DFT results

Crystal, Symmetry, Method, Average total dielectric constant (electronic + ionic), Average polar phonon energy [meV], ⟨ħω_ph⟩ [meV], experiment
Ba3Te2Se, P-3m1, r2SCAN, 11.6, 19, 11, -
cadmium indium selenide, I-42m, r2SCAN, 10.3, 23, 16, -
NaYP2S6, P-1, r2SCAN, 9.6, 26, 31, -
beta-Sr2SiO4, P21/c, r2SCAN, 12.3, 51, 46, -
CaWO4, I41/a, r2SCAN, 10.4, 59, 46, "static permittivity = 10 (ceramic, microwave frequency, sintered 1150 C)"
kesterite CZTS, -, r2SCAN, 11.9, 36, 24, -
La3CuSnSe7, P63, r2SCAN, 16.8, 21, 16, -
scheelite-type BaMoO4, I41/a, r2SCAN, 9.4, 40, 42, "static permittivity = 8.6 (polycrystal, microwave dielectric measurement)"
orthorhombic CaGe2O5, -, r2SCAN, 10.0, 81, 51, "CaGe2O5 (phase not stated): static permittivity = 10.9 (ceramic, at 10 GHz)"
beta-germanium nitride, -, r2SCAN, 9.4, 81, 59, "Ge3N4 (amorphous): static permittivity = 8 (film, vapor deposited, average over growth temperatures)"
C-type lutetium pyrosilicate, -, r2SCAN, 8.7, 71, 55, -
CdCu2SiS4, Pmn21, r2SCAN, 9.2, 33, 28, -
chalcopyrite GaAs0.5P0.5, -, r2SCAN, 12.3, 43, 27, -
AlSb, F-43m, r2SCAN, 11.4, 42, 25, static permittivity = 11 (zincblende)
otavite (cadmium carbonate), R-3c, r2SCAN, 9.6, 43, 66, -
CaSrSb, I4/mmm, r2SCAN, 19.2, 18, 14, -
trigonal yttrium oxyfluoride, -, r2SCAN, 12.1, 66, 37, -
monocalcium aluminate, P21/m, r2SCAN, 9.8, 87, 55, -
Al2ZnGeN4, I-42m, r2SCAN, 8.8, 99, 59, -
chalcopyrite silver aluminium sulfide, I-42d, r2SCAN, 7.6, 44, 28, -
calcium scandate, Pnma, r2SCAN, 19.8, 77, 44, -
beta-gallium(III) selenide, -, r2SCAN, 10.5, 26, 20, -
RhAsS, Pca21, r2SCAN, 19.6, 33, 31, -
Al5C3N, P63/mmc, r2SCAN, 17.5, 83, 60, -